{"compound": "Ti2NbRu", "space_group": "P4/nmm, tetragonal", "method": "DFT (r2SCAN)", "atomic volume [Å3/atom]": 15.9}
{"compound": "SrRu2P2", "space_group": "I4/mmm, tetragonal", "method": "r2SCAN+rVV10", "atomic volume [Å3/atom]": 18.1}
{"compound": "SrBiO2Cl", "space_group": "I41/amd, tetragonal", "method": "r2SCAN+rVV10", "atomic volume [Å3/atom]": 19.5}
{"compound": "α-CrPO4", "experiment": "volume = 11.74 Å³/atom (diffraction)", "method": "r2SCAN+U+rVV10", "atomic volume [Å3/atom]": 11.8}
{"compound": "RbSbCl2F2", "space_group": "P2/c, monoclinic", "method": "r2SCAN+rVV10", "atomic volume [Å3/atom]": 24.1}
{"compound": "Pb2HgO2Br2", "space_group": "C2/m, monoclinic", "method": "r2SCAN+rVV10", "atomic volume [Å3/atom]": 23.0}
{"compound": "FeMo2O6", "space_group": "P42/mnm", "method": "DFT (r2SCAN)", "atomic volume [Å3/atom]": 10.7}
{"compound": "Na5La6O6Br13", "space_group": "Cmm2, orthorhombic", "method": "DFT (r2SCAN)", "atomic volume [Å3/atom]": 24.9}
{"compound": "Th5C2As4", "space_group": "I4/m, tetragonal", "method": "DFT (r2SCAN)", "atomic volume [Å3/atom]": 24.2}
{"compound": "KSbP2S6", "space_group": "P21, monoclinic", "experiment": "volume = 24.63 Å³/atom (293 K, diffraction)", "method": "DFT-PBE", "atomic volume [Å3/atom]": 27.0}
{"compound": "Ba2AuN", "space_group": "Cmcm, orthorhombic", "method": "r2SCAN+rVV10", "atomic volume [Å3/atom]": 26.8}
{"compound": "B2C3N2", "space_group": "P-6, hexagonal", "method": "DFT-PBE", "atomic volume [Å3/atom]": 12.6}
{"compound": "Sb2Te", "space_group": "Cmcm, orthorhombic", "method": "r2SCAN+D4", "atomic volume [Å3/atom]": 33.0}
{"compound": "ZnSi4C3N2", "space_group": "Cmc21", "method": "DFT (r2SCAN)", "atomic volume [Å3/atom]": 10.3}
{"compound": "CsAg2F5", "space_group": "P-1, triclinic", "method": "DFT (r2SCAN)", "atomic volume [Å3/atom]": 18.1}
{"compound": "KLuTe2", "space_group": "R-3m, rhombohedral", "method": "r2SCAN+rVV10", "atomic volume [Å3/atom]": 33.7}
{"compound": "Na2FeInO4", "space_group": "P2/m, monoclinic", "method": "r2SCAN+U", "atomic volume [Å3/atom]": 11.5}
{"compound": "TbCuAs2", "space_group": "P4/nmm, tetragonal", "experiment": "volume = 18.83 Å³/atom (293 K, diffraction)", "method": "DFT-PBE", "atomic volume [Å3/atom]": 19.0}
{"compound": "Sr2Mg2ON2", "space_group": "R-3m, rhombohedral", "method": "DFT (r2SCAN)", "atomic volume [Å3/atom]": 15.1}
{"compound": "Ba3Er2O6", "space_group": "R-3c, rhombohedral", "method": "hybrid DFT (HSE06)", "atomic volume [Å3/atom]": 17.5}
{"compound": "Cs3VTe4", "space_group": "I-43m, cubic", "method": "DFT (r2SCAN)", "atomic volume [Å3/atom]": 47.9}
{"compound": "ThCl2F2", "space_group": "C2/m, monoclinic", "method": "DFT (r2SCAN)", "atomic volume [Å3/atom]": 20.8}
{"compound": "Zr5Sn3N", "space_group": "P63/mcm, hexagonal", "method": "DFT-PBE", "atomic volume [Å3/atom]": 20.0}
{"compound": "KAu2H7", "space_group": "C2, monoclinic", "method": "DFT (r2SCAN)", "atomic volume [Å3/atom]": 16.2}
{"compound": "Fe2RhSi", "space_group": "P4/nmm", "method": "DFT (r2SCAN)", "atomic volume [Å3/atom]": 11.9}
{"compound": "Sr2CrRuO6", "space_group": "I4/m, tetragonal", "method": "DFT (r2SCAN)", "atomic volume [Å3/atom]": 11.7}
{"compound": "Sr2MnPtO6", "space_group": "Fm-3m, cubic", "method": "DFT (r2SCAN)", "atomic volume [Å3/atom]": 11.8}
{"compound": "tetragonal TlInSe2", "space_group": "I4/mcm, tetragonal", "experiment": "volume = 27.77 Å³/atom (diffraction)", "method": "rev-vdW-DF2", "atomic volume [Å3/atom]": 28.2}
{"compound": "SrZnO2", "space_group": "Pnma, orthorhombic", "experiment": "volume = 13.90 Å³/atom (diffraction)", "method": "r2SCAN+rVV10", "atomic volume [Å3/atom]": 13.6}
{"compound": "CuScSiSe4", "space_group": "I-4, tetragonal", "method": "r2SCAN+rVV10", "atomic volume [Å3/atom]": 24.0}
{"compound": "H4SeO3Cl2", "space_group": "P1, triclinic", "method": "r2SCAN+D4", "atomic volume [Å3/atom]": 16.5}
{"compound": "Na5Ag3F8", "space_group": "R-3m, rhombohedral", "method": "DFT (r2SCAN)", "atomic volume [Å3/atom]": 13.2}